First-principles data

We ran HSE06+D3 on InBrI₂ (No. 2) (at 4 GPa) and found that its computed smallest direct gap is 1.895 eV.
We ran DFT-r2SCAN on Fe₃GaN (No. 63) (+0.5% biaxial strain in the (001) plane) and found that its volume is 10.9 Å³ per atom.
We ran DFT-r2SCAN on ScAg₂GaS₄ (No. 5) (I-4 order) and found that its lattice constant a is 8.107 Å, its lattice constant b is 11.12 Å, its lattice constant c is 5.732 Å, its density is 4.167 g/cm³ and its mean distance to the nearest neighbour is 2.372 Å.
We ran SevenNet-l3i5 (machine-learned potential) on Pb4ZnSeTe4 (I4/mmm) and found that its lowest optical phonon at the zone centre (negative if imaginary) is -122.9 cm⁻¹.
When CaInSn (P63/mmc) (at 2 GPa) is calculated with LDA+SOC, the volume is 24.0 Å³ per atom.
When B₅AlP₅As (No. 156) (-1.5% uniaxial strain along [11-20]) is calculated with DFT-r2SCAN, the lattice constant a is 3.304 Å, the lattice constant c is 16.82 Å, the density is 3.275 g/cm³, the mean distance to the nearest neighbour is 2.006 Å, the shortest distance from Al to its first shell of neighbours is 2.207 Å and the longest distance from Al to its first shell of neighbours is 2.373 Å.
We ran DFT-r2SCAN on Co₃Ga₂SnGe (No. 15) (spins ferromagnetic) and found that its lattice constant a is 5.845 Å, its lattice constant b is 11.54 Å, its lattice constant c is 5.807 Å, its density is 8.607 g/cm³, its mean distance to the nearest neighbour is 2.426 Å and its β of the conventional cell is 91.39 °.
When rock-salt TaC (No. 225) is calculated with DFT-PBEsol, the density of states within about 0.2 eV of the Fermi level is 0.310 states/eV per atom, the mean Fermi velocity is 9.573 10⁵ m/s, the shear modulus (Hill average) is 230.8 GPa, the Young's modulus (Hill average) is 566.6 GPa, the elastic constant C11 is 777.2 GPa and the elastic constant C12 is 131.5 GPa. Experiment gives it a shear modulus of 220 GPa (B1, 300 K), a Young's modulus of 560 GPa, a C11 of 550 GPa (B1, single crystal, neutron data) and a C12 of 150 GPa (B1, single crystal, neutron data).
We ran PBEsol+SOC on Nd₂CN₂O₂ (No. 164) and found that its largest spin moment on one atom is 2.792 μB and its largest orbital moment on one atom, in size is 1.807 μB.
When Ti₄Au (No. 69) is calculated with PET-OMat-S (machine-learned potential), the lowest optical phonon at the zone centre (negative if imaginary) is 85.14 cm⁻¹.
When Cr₆IrRh (No. 200) (+2% biaxial strain in the (001) plane) is calculated with DFT-r2SCAN, the density of states within about 0.2 eV of the Fermi level is 1.485 states/eV per atom and the mean in-plane stress, positive in tension is 9.337 GPa.
We ran TM on BaZrO₃ (No. 221) (on the lattice of BaNpO3) and found that its computed band gap is 2.93 eV. In experiments on unstrained BaZrO3 (cubic perovskite, Pm-3m), the band gap is 4.74 eV (UV-visible transmittance).